First-principles data

ordered BePbAs0.5P1.5 in #5 by r2SCAN meta-GGA -> formation energy -0.1 eV/atom
PaAl3 in #194 by r2SCAN meta-GGA -> density 6.67 g/cm³, energy above competing phases -12 meV/atom, cohesive energy 4.57 eV/atom, states at Fermi level 0.94 per eV per atom
AcAlO3 in Pm-3m by r2SCAN meta-GGA -> density 8.70 g/cm³, energy above competing phases -112 meV/atom, cohesive energy 6.72 eV/atom
(50-52)-oriented PtBrCl surface in #166 by r²SCAN+rVV10 -> surface energy 0.2 J/m2
Sc5Rh2 in C2/c by r2SCAN meta-GGA -> density 4.84 g/cm³, energy above competing phases 19 meV/atom, cohesive energy 5.05 eV/atom, states at Fermi level 1.02 per eV per atom
(110)-oriented Heusler Co2TiSi surface by r2SCAN meta-GGA -> adsorption energy of H by r2SCAN -0.93 eV, adsorption energy of O by r2SCAN -1.94 eV, adsorption energy of H less that of O by r2SCAN 1.01 eV
(111)-oriented Li3Cu13 surface in #38 by r2SCAN meta-GGA (remark: on the LiCu3 side of (111), next to Cu and Li) -> energy of H2O's fragments side by side in r2SCAN -1.75 eV
Pd8Sb3 in R-3c by r2SCAN meta-GGA -> volume 17 Å³/atom [experiment: volume 16.37 Å³/atom (diffraction)]
La12TaSb3O28 in C2/m by r²SCANh -> calculated band gap with spin-orbit coupling 4.85 eV, density 6.72 g/cm³, energy above competing phases 0 meV/atom
Ni6InTe2 in #119 by r2SCAN meta-GGA -> formation energy -0.1 eV/atom
Zr4N3 in #12, Na interstitial defect by r2SCAN meta-GGA -> voltage for one added Na atom -6.31 V, volume that one added Na atom takes up 13.7 Å³, change of the cell's net moment with one Na atom added 0.00 μB
Y16Ru15SbO48 in #2 by r2SCAN meta-GGA -> calculated band gap 0.0 eV
B20 NiSi in #198 by r2SCAN meta-GGA -> formation energy -0.4 eV/atom [experiment: NiSi (Pnma): formation enthalpy -20.6 kcal/mol (298 K)]
La5Bi2Sb2 in #64 by r²SCAN+rVV10 -> bulk modulus 49 GPa
SrInGeH in P3m1 by r2SCAN meta-GGA -> shear modulus 34 GPa, Young's modulus 81 GPa
Ca8La8Mn7Fe8SiO48 in P1 by r²SCAN+U -> volume 11 Å³/atom
CuCdAlS3 in #8 by HSE06 hybrid DFT -> energy of the cheapest swap of two unlike atoms 0.29 eV
Pt2BiSb in P-6m2 by r2SCAN meta-GGA -> formation energy -0.3 eV/atom
BN in #42 by HSE06+D3 -> formation energy -1.4 eV/atom [experiment: BN (hexagonal, P63/mmc): formation enthalpy -252.5 kJ/mol (298 K)]
Na3Mo2N5 in #80 by r2SCAN meta-GGA -> formation energy -0.5 eV/atom
Li2BaAu3 in #63 by r²SCAN+rVV10 -> magnetic moment 0.0 μB/atom
K3Ca2RuO6 in #12 by r2SCAN meta-GGA -> magnetic moment 0.0 μB/atom
BaAs3 in #12 by r2SCAN meta-GGA -> density 5.35 g/cm³, energy above competing phases -18 meV/atom, cohesive energy 3.43 eV/atom, states at Fermi level 0.05 per eV per atom
V3C in #63 by a learned potential, on slabs that it relaxed and DFT didn't -> mean surface energy of the equilibrium shape, from slabs that a learned potential relaxed and DFT didn't 3.25 J/m², share of the equilibrium shape on its main form of face, from slabs that a learned potential relaxed and DFT didn't 13 %, flatness of the equilibrium shape, from slabs that a learned potential relaxed and DFT didn't 1.187, elongation of the equilibrium shape, from slabs that a learned potential relaxed and DFT didn't 1.03, sphericity of the equilibrium shape, from slabs that a learned potential relaxed and DFT didn't 0.97